Within DFT-r2SCAN, KIrSe2 (space group P-3m1) (fixed KIrS2 cell) is found to have a K_0 of 115 GPa.

Tl2AgRhCl6 (space group Fm-3m) was studied in DFT-r2SCAN, where its mean atomic volume equals 24.8 Å³ per atom.

Within AM05, MnBiO3 (space group Pm-3m) is found to have a calculated electronic band gap of 0.00 eV. As measured, MnBiO3 (monoclinic distorted perovskite, C2/c) has a band gap of 0.9 eV (powder, soft X-ray emission and absorption).

Sc2ZnCoGa4 (space group Amm2) was studied in SG4, where its mean atomic volume equals 15.7 Å³ per atom.

Within BEEF-vdW, CsBiCl6 (space group R-3m) is found to have a calculated minimum direct band gap of 0.578 eV.

Within B1WC, Ag3CuAl4Te8 (space group P-4) is found to have a calculated minimum direct band gap of 2.030 eV.

Within DFT-r2SCAN, YNiGe (space group P6_3/mmc) is found to have a formation energy from the elements of -0.82 eV per atom.

Within DFT-PBEsol, Sc3Pd2Zn3Ga (space group P-6) is found to have a formation energy from the elements of -0.64 eV per atom.